Calculated properties

Crystal & Symmetry & System & Theory & Remark & Result & experimental value \\
\hline
AgI4 & C2/m & - & PBEsol+D3 & doubtful: the average over energy may be far from the value at the Fermi level itself, and can even change the other way & density of electronic states g(E) within roughly 0.2 eV on either side of the Fermi level 0.586 states/eV per atom & - \\
Al2Cu4Y3 & C2/m, #12 & - & optPBE-vdW & - & density of electronic states g(E) within roughly 0.2 eV on either side of the Fermi level 0.731 states/eV per atom & - \\
CoPt2Pd2 & I4/mmm & at 10 GPa & DFT (LDA) & - & density of electronic states g(E) within roughly 0.2 eV on either side of the Fermi level 1.290 states/eV per atom; spin polarisation near the Fermi level -9.52 %; maximum site-projected spin moment 1.923 μ_B & - \\
LuHfTi2N4 & P2/m & - & DFT-PBEsol & - & density of electronic states g(E) within roughly 0.2 eV on either side of the Fermi level 0.368 states/eV per atom & - \\
Pd2Si & I4/mmm, #139 & +2.25% shear strain between [100] and [001] & DFT-r2SCAN & - & density of electronic states g(E) within roughly 0.2 eV on either side of the Fermi level 0.333 states/eV per atom; ΔE vs. the undeformed cell 1.431 meV/atom; shearing stress 1.457 GPa & - \\
ScZr4TiSn4 & P4/m & - & DFT-PBEsol & - & density of electronic states g(E) within roughly 0.2 eV on either side of the Fermi level 1.004 states/eV per atom; GH 62.33 GPa; Young's modulus (Voigt–Reuss–Hill average) 157.0 GPa; C11 180.2 GPa; C12 74.51 GPa; C13 78.96 GPa & - \\
S3Se2TeZr3 & Cm, #8 & -1.5% biaxial strain in the (001) plane & rev-vdW-DF2 & - & density of electronic states g(E) within roughly 0.2 eV on either side of the Fermi level 0.184 states/eV per atom; ΔE vs. the undeformed cell 4.267 meV/atom; average in-plane normal stress (+ tensile, − compressive) -1.739 GPa & - \\
ordered LaCuAl0.5In0.5Ga2 & Pmm2, #25 & -0.75% biaxial strain in the (100) plane & mBEEF & - & density of electronic states g(E) within roughly 0.2 eV on either side of the Fermi level 0.273 states/eV per atom; ΔE vs. the undeformed cell 0.799 meV/atom; average in-plane normal stress (+ tensile, − compressive) -1.287 GPa & - \\
Cu2InBi2 & P21/m & on the lattice of Au2InBi2 & DFT-PBEsol & doubtful & density of electronic states g(E) within roughly 0.2 eV on either side of the Fermi level 0.421 states/eV per atom & - \\
Cu3MoS4 & P-43m, #215 & on the lattice of MoCu3Se4 & DFT (LDA) & - & density of electronic states g(E) within roughly 0.2 eV on either side of the Fermi level 0.899 states/eV per atom; spin polarisation near the Fermi level 14.30 %; maximum site-projected spin moment 0.153 μ_B & - \\
CuRu4Ta3 & Pmmm, #47 & +2% uniaxial strain along [001], other dimensions held & DFT-PBEsol & - & density of electronic states g(E) within roughly 0.2 eV on either side of the Fermi level 0.346 states/eV per atom; ΔE vs. the undeformed cell 6.446 meV/atom; tension-positive uniaxial stress 7.117 GPa & - \\
ScSeY & P4/nmm, #129 & +0.8% biaxial strain in the (001) plane & DFT-r2SCAN & - & density of electronic states g(E) within roughly 0.2 eV on either side of the Fermi level 0.772 states/eV per atom; ΔE vs. the undeformed cell 1.369 meV/atom; average in-plane normal stress (+ tensile, − compressive) 1.307 GPa & - \\
Ca4CuO5 & I4/m, #87 & - & DFT-PBEsol & - & density of electronic states g(E) within roughly 0.2 eV on either side of the Fermi level 0.333 states/eV per atom; spin polarisation near the Fermi level -95.58 %; maximum site-projected spin moment 0.565 μ_B & - \\
BNi4Si & P4/mmm, #123 & - & LAK & - & density of electronic states g(E) within roughly 0.2 eV on either side of the Fermi level 0.291 states/eV per atom & - \\
Pd3V & Pm-3m, #221 & - & WC & - & density of electronic states g(E) within roughly 0.2 eV on either side of the Fermi level 1.211 states/eV per atom; spin polarisation near the Fermi level 87.95 %; maximum site-projected spin moment 1.313 μ_B & - \\
rock-salt InN & - & at 1 GPa & vdW-DF-C09 & - & density of electronic states g(E) within roughly 0.2 eV on either side of the Fermi level 0.051 states/eV per atom; GH 107.7 GPa; Young's modulus (Voigt–Reuss–Hill average) 267.6 GPa; C11 294.2 GPa; C12 112.7 GPa; C44 120.8 GPa & - \\
InNiSn & F-43m, #216 & - & LAK & - & density of electronic states g(E) within roughly 0.2 eV on either side of the Fermi level 0.364 states/eV per atom; mean magnitude of the group velocity on the Fermi surface 9.573 10⁵ m/s & - \\
Co2PbV & Fm-3m, #225 & - & DFT (LDA) & - & density of electronic states g(E) within roughly 0.2 eV on either side of the Fermi level 1.641 states/eV per atom; mean magnitude of the group velocity on the Fermi surface 1.302 10⁵ m/s; spin polarisation near the Fermi level 5.73 %; maximum site-projected spin moment 0.758 μ_B & - \\
Co2Ge3RhSc3 & Amm2, #38 & - & DFT-PBEsol & - & density of electronic states g(E) within roughly 0.2 eV on either side of the Fermi level 0.493 states/eV per atom & - \\
BaSrAu3 & Amm2 & at 6 GPa & SCAN & - & density of electronic states g(E) within roughly 0.2 eV on either side of the Fermi level 0.416 states/eV per atom & - \\
C2NbSi & R3m, #160 & - & r²SCAN-L & - & density of electronic states g(E) within roughly 0.2 eV on either side of the Fermi level 0.482 states/eV per atom; mean magnitude of the group velocity on the Fermi surface 3.124 10⁵ m/s & - \\
L10 CoPt & P4/mmm, #123 & -2.25% biaxial strain in the (001) plane, other dimensions held & HSE03 & doubtful: the run may have ended in a false, metastable or unconverged electronic or spin state & density of electronic states g(E) within roughly 0.2 eV on either side of the Fermi level 0.434 states/eV per atom; spin polarisation near the Fermi level -45.84 %; maximum site-projected spin moment 2.417 μ_B & CoPt (P4/mmm): ordered moment 1.7 μB (for Co, on a powder) \\
CeNi & Pm-3m & - & DFT-HSE06 & - & density of electronic states g(E) within roughly 0.2 eV on either side of the Fermi level 1.357 states/eV per atom; mean magnitude of the group velocity on the Fermi surface 3.335 10⁵ m/s; total energy with respect to the Cmcm structure 151.8 meV/atom & - \\
YCo2Sb2 & I4/mmm & - & DFT (LDA) & - & density of electronic states g(E) within roughly 0.2 eV on either side of the Fermi level 0.675 states/eV per atom; spin polarisation near the Fermi level -29.48 %; GH 41.26 GPa; Young's modulus (Voigt–Reuss–Hill average) 111.3 GPa; C11 165.5 GPa; C12 90.93 GPa & - \\